Formula & Space group & System & Method & Remark & Result & experiment \\
\hline
Tl2HfTe3 & #11 & - & HSE & - & formation energy -0.7 eV/atom & - \\
Ta5N6 (0001) & #193 & - & r²SCAN & - & surface energy 2.4 J/m2 & - \\
fergusonite YNbO4 & - & Cr_Nb defect & the study of a defect in HSE06 (with r2SCAN's lattice and size correction) & - & defect's donor level by HSE06, below the conduction-band bottom 3.56 eV; defect's acceptor level by HSE06, above the valence-band top 2.37 eV; defect's deepest level by HSE06, from the nearer band edge 2.37 eV & - \\
Zr4FeCo (110) & #97 & - & RPBE & - & adsorption energy of whole NH3 in RPBE -0.72 eV & - \\
α-LiFeO2-type LiInO2 & - & - & the study of doping limits (r2SCAN, against HSE06's band edges) & - & p-type doping limit above the valence-band top 1.28 eV; n-type doping limit below the conduction-band bottom -0.04 eV; lower doping limit -0.04 eV & - \\
MgFeGe2O6 & #15 & ion: Cu, by: interstitial, directions: 1 & r2SCAN+U (on a learned potential's structures, which DFT didn't relax again where its forces were small, with any size correction from that potential's own relaxations) & - & migration barrier for interstitial Cu along the easiest path 0.877 eV & - \\
beta-Mn-type Pd3Ag2S & - & - & r²SCAN & - & shear modulus 23 GPa; Young's modulus 65 GPa & - \\
CoNi & #166 & - & r²SCAN & - & largest atomic moment 1.96 μB; magnetisation 1.39 T; size of the spin polarisation at Fermi level 73 %; lead of parallel spins over the best other order 95 meV per magnetic atom & CoNi (Fm-3m): ordered moment 1.8 μB (for Co, neutron diffraction), saturation moment per atom 1.2 μB (extrapolated to 0 K and infinite field, magnetic induction) \\
PbBi3O7 (011) & #20 & - & r²SCAN & - & surface energy 0.3 J/m2 & - \\
Ag2MgSiTe4 & I-42m & - & r2SCAN+rVV10 & - & theoretical band gap 1.0 eV & - \\
Ag3(NO3)Se & P213 & - & HSE & - & theoretical least direct gap 2.26 eV; theoretical band gap with spin-orbit coupling 2.25 eV & - \\
C40 TiSi2 & - & dilute Al impurity & r²SCAN & - & heat of solution of Al 0.53 eV; heat of solution of Al at saturation 0.86 eV; change of volume by one atom of Al 3.8 Å³ & - \\
YbNiH3 & #221 & - & r²SCAN & - & formation energy -0.5 eV/atom & - \\
Ni7RhSi8 (-111) & #2 & - & RPBE & - & adsorption energy of N by RPBE -0.07 eV & - \\
aeschynite-type CaTa2O6 & - & - & r²SCAN & - & density 7.41 g/cm³; energy above competing phases -29 meV/atom; cohesive energy 7.18 eV/atom & - \\
LaIn3S6 & P21/m & neutral S vacancy, S-rich & r²SCAN & - & formation energy 1.9 eV & - \\
AlIr2O6 & P42/mnm & (110) surface & PET-MAD & - & adsorption energy of whole H2O by a learned potential, which relaxed the structures -0.84 eV & - \\
Ag2S3 & #43 & - & r²SCAN & - & net magnetic moment 0.0 μB/atom & - \\
2H-CuFeO2 & - & - & r2SCAN+U & - & bulk modulus 159 GPa & CuFeO2 (delafossite, R-3m): bulk modulus 156 GPa (powder, 3rd-order Birch-Murnaghan fit, high-pressure XRD) \\
InGaTe (001) & #109 & - & r²SCAN & - & surface energy 0.4 J/m2 & - \\
Na3TlFe2O6 & #12 & - & r2SCAN+U & - & shear modulus 61 GPa; Young's modulus 155 GPa & - \\
Cd2Mn3O8 & C2/m & - & r2SCAN+U & - & bulk modulus 157 GPa & - \\
Ga2SiTe & I-42d & - & HSE & - & theoretical band gap 1.4 eV & - \\
Sn2Sb2Te5 & P-3m1 & - & HSE & - & band gap of a free layer in HSE06 0.71 eV & - \\
Hf2Mn & #227 & - & r²SCAN & - & energy of the cheapest swap of two unlike atoms 0.90 eV & - \\
wurtzite BP & P63mc & - & HSE & - & theoretical least direct gap 3.62 eV; density 3.00 g/cm³; energy above competing phases 13 meV/atom & BP (F-43m): smallest direct gap 4.25 eV (film, photo- and electroreflectance); BP (cubic, F-43m): density 2.9 g/cm³ (298 K) \\
MgO & - & - & r2SCAN+U & - & net magnetic moment 0.0 μB/atom & - \\
RbYO2 & #166 & - & r2SCAN+rVV10 & - & formation energy -3.0 eV/atom & - \\
AgZn2InTe4 & #121 & - & HSEsol & - & net magnetic moment 0.0 μB/atom & - \\
CaSb2 & C2/m & - & r2SCAN+rVV10 & - & density 5.11 g/cm³; energy above competing phases 102 meV/atom; cohesive energy 3.23 eV/atom; states at Fermi level 0.32 per eV per atom & - \\
BaGe4O9 & #5 & - & r²SCAN & - & volume 13 Å³/atom & BaGe4O9 (P3): volume 13.17 Å³/atom (diffraction) \\
NdCo2B2 (001) & #139 & - & RPBE & on (001), C next to B, Co and Nd, O to B and Nd & barrier to splitting gaseous CO in RPBE 0.23 eV; barrier to splitting adsorbed CO in RPBE 1.61 eV; transition-state energy for splitting CO in RPBE 0.23 eV; energy of CO's fragments side by side in RPBE -2.05 eV & - \\